Simulation summary

When SnSi4Ge5 [I-4m2] (uniaxial strain ∥ [110]: +1%) is calculated with DFT-LDA, the calculated smallest direct gap is 0.155 eV. We ran hybrid DFT (HSE06) on InAlPSb [Pmm2] (-1% biaxial strain parallel to (001)) and found that its calculated smallest direct gap is 0.730 eV. When orthorhombic BaPbO3 is calculated with GLLB-SC, the calculated smallest direct gap is 0.438 eV. We ran DFT (r2SCAN) on a 2D slab of HfZrS4 and found that its calculated smallest direct gap is 1.573 eV. When Cd6SSe5 [P3m1] (+3.38% shear strain between [0001] and [11-20]) is calculated with DFT-LDA, the calculated smallest direct gap is 0.267 eV. When wurtzite BP [P6_3mc] is calculated with DFT (r2SCAN), the calculated smallest direct gap is 2.901 eV. Experiment gives BP (F-43m) a smallest direct gap of 4.25 eV (film, photo- and electroreflectance). When Mg2SSe [R-3m] is calculated with WC, the calculated smallest direct gap is 2.689 eV. When NaTaSO2 [P4/mmm] (+1% biaxial strain parallel to (110)) is calculated with GW (G0W0 from PBE), the calculated smallest direct gap is 2.352 eV. We ran DFT-LDA on WS3 [P4/ncc] and found that its calculated smallest direct gap is 0.927 eV. When Sb8Te3Se9 [Pm] (+1% uniaxial strain along [010], other dimensions held) is calculated with PBE+D3(BJ), the calculated smallest direct gap is 0.552 eV. We ran hybrid DFT (HSE06) on Sc2GaAlO6 [P-6m2] (-1% biaxial strain parallel to (0001)) and found that its calculated smallest direct gap is 5.403 eV. When ScAsO4 [I-4m2] (on the lattice of ScSbO4) is calculated with DFT (r2SCAN) (remark: doubtful), the calculated smallest direct gap is 4.979 eV. We ran r2SCAN+rVV10 on Al4PAsSb2 [Cm] and found that its calculated smallest direct gap is 1.290 eV. When La2YAl3O9 [Cmmm] (at 3 GPa) is calculated with DFT (PBEsol), the calculated smallest direct gap is 3.428 eV. We ran HSE03 on a 2D slab of WTe2 and found that its calculated smallest direct gap is 1.353 eV. When MgSiN2 [R-3m] is calculated with DFT (PBE), the calculated smallest direct gap is 4.984 eV. In the lab, MgSiN2 (Pna21) shows a smallest direct gap of 6.35 eV (film, optical transmittance). We ran hybrid DFT (HSE06) on CsBa2AsBr2 [P-6m2] (+1.5% biaxial strain parallel to (0001)) and found that its calculated smallest direct gap is 1.529 eV. We ran DFT (r2SCAN) on zinc-blende GeC and found that its calculated smallest direct gap is 3.687 eV. When Ga5PAs4 [Cm] is calculated with HSE06@PBE, the calculated smallest direct gap is 1.491 eV. In the lab, GaP0.2As0.8 (alloy, F-43m) shows a band gap of 1.65 eV (300 K, direct, electroreflectance). When K2RbBiCl6 [Fm-3m] (pressurized to 1.5 GPa) is calculated with hybrid DFT (HSE06), the calculated smallest direct gap is 4.920 eV. When MgZnO2 [Pm] (-2.25% biaxial strain parallel to (001)) is calculated with HSE06@PBE, the calculated smallest direct gap is 3.489 eV. Experiment gives MgZnO2 (alloy, P63mc) a band gap of 4.5 eV (film). When Ga6AsSb5 [Cm] is calculated with PBE0, the calculated smallest direct gap is 1.095 eV. We ran HSE06@PBE on a 2D slab of WSeTe and found that its calculated smallest direct gap is 1.656 eV. When Zn3SeTe2 [Cmc2_1] is calculated with vdW-DF-cx, the calculated smallest direct gap is 0.879 eV. We ran DFT (PBEsol) on Ba2TiSnO6 [P4/mmm] (-1.5% biaxial strain in the (110) plane) and found that its calculated smallest direct gap is 2.913 eV. We ran HSEsol on Ba2InPO6 [P4/mmm] and found that its calculated smallest direct gap is 2.834 eV. When Zn4Te3S [P-43m] (-1.6% biaxial strain parallel to (001)) is calculated with PBE+D3(BJ), the calculated smallest direct gap is 1.065 eV. When HfZr2TiO8 [C222] (uniaxial strain ∥ [001]: -0.8%) is calculated with DFT (PBEsol), the calculated smallest direct gap is 3.059 eV. We ran GW (G0W0 from PBE) on WMoSe2Te2 [P3m1] and found that its calculated smallest direct gap is 1.531 eV. We ran DFT (PBEsol) on GeSi7 [R3m] and found that its calculated smallest direct gap is 1.258 eV. We ran DFT-LDA on SnPb4STe4 [R3m] and found that its calculated smallest direct gap is 0.410 eV. When Hf2TiSe6 [P-3m1] is calculated with r2SCAN+rVV10, the calculated smallest direct gap is 0.384 eV.